crystal & space group & case & functional & remark & result & experimental value \\
\hline
Cu1 Fe1 O1 & P4/nmm, no. 129 & isolated sheet, 2 layers thick & HISS & not the ground state; doubtful: the cells may be in different spin or electronic states, so their differences needn't come from the stated change & largest spin moment on one atom 3.568 μB & - \\
Ni1 O6 V2 & C2/c, no. 15 & - & HSE06 & - & largest spin moment on one atom 1.756 μB & - \\
monoclinic wolframite-type CuWO4 & - & - & GAM & not the ground state & largest spin moment on one atom 0.571 μB & CuWO4 (triclinic cuproscheelite, P-1): ordered moment = 0.67 μB (for Cu) \\
Ag1 Cl6 K1 Re1 & P312, no. 149 & - & r²SCAN & - & largest spin moment on one atom 2.466 μB & - \\
Ba2 La1 O6 Rh1 & Fm-3m, no. 225 & Cl at the O position, substituted fraction x = 1/18 & r²SCAN & - & largest spin moment on one atom 0.980 μB & - \\
Ba1 Fe1 O6 Te1 & P312, no. 149 & - & HSE06 & doubtful: the run may have ended in a false, metastable or unconverged electronic or spin state & largest spin moment on one atom 2.037 μB & - \\
VPdAu & I4mm & (110) surface, 3.9 Å film & HSE06 & doubtful & largest spin moment on one atom 2.355 μB & - \\
Mn1 O6 Sr1 Te1 & P312, no. 149 & (11-20) face, 5.1 Å slab & HSE12 & - & largest spin moment on one atom 2.518 μB & - \\
Y2MnSe2S2 & Imma & - & PBEsol & - & largest spin moment on one atom 4.221 μB; energy of mixing from Y2MnS4 and Y2MnSe4 in the Fd-3m structure 3.553 meV/atom & - \\
wolframite InNbO4 & - & Se at the In position, substituted fraction x = 1/4 & PBEsol & doubtful: the result may have an error that comes from the set-up or the analysis & largest spin moment on one atom 0.230 μB & - \\
Cs2ScCoBr6 & P-3m1 & (10-10) surface, 13.1 Å film & PBEsol & - & largest spin moment on one atom 1.856 μB & - \\
Al1 Mn1 S4 Y1 & Imma, no. 74 & - & LDA & not the ground state; doubtful: the moment doesn't fit the electron count, so bands are partly filled on this k-mesh & largest spin moment on one atom 4.133 μB & - \\
As2 Co1 O6 & P-31m, no. 162 & (11-20) face, 9.6 Å slab & HSE06 & not the ground state & largest spin moment on one atom 2.732 μB & - \\
KNbO3 & P4mm & Ru substituting for Nb, 1 in 8 & PBEsol & doubtful: differences from other cells or methods may come from unequal k-meshes, smearings or other settings & largest spin moment on one atom 1.409 μB & - \\
Al1 O3 V1 & P2_1/m, no. 11 & (100) face, 19.6 Å slab & vdW-DF2 & not the ground state & largest spin moment on one atom 1.866 μB & - \\
ZnReF6 & R-3 & - & PBEsol & - & largest spin moment on one atom 1.709 μB & - \\